First-principles data

KRbCd2Sb2Cl12 [C2], on the lattice of KRbCd2Ir2Cl12 by HSE06 → calculated minimum direct band gap 4.211 eV
TlBiF6 [R-3] by r2SCAN → reciprocal of the direction-averaged inverse hole effective mass 3.273 m_0
HfTa2Cu3Zn6 [Cmm2] by r2SCAN → atomic volume 14.5 Å³ per atom
MgNiO2 [Pmmm] by HSE06 → calculated energy band gap 4.73 eV
Ta4InSnC2 [P-6m2] by HSEsol → bulk modulus B_0 202 GPa
Zr3Pd4P4 [I-42m] by PET-MAD-S 1.6 (machine-learned potential) (remark: without LO-TO splitting) → highest-frequency Γ mode without LO–TO splitting 355 cm⁻¹
CsCl-type PbTe by BEEF-vdW → atomic volume 33.0 Å³ per atom [lab value: PbTe (Fm-3m): volume = 33.61 Å³/atom (298 K, diffraction)]
Cu3Au-type HfIr3, at 2 GPa by BEEF-vdW → atomic volume 15.6 Å³ per atom [lab value: HfIr3 (Pm-3m) at ambient pressure: volume = 15.13 Å³/atom (diffraction)]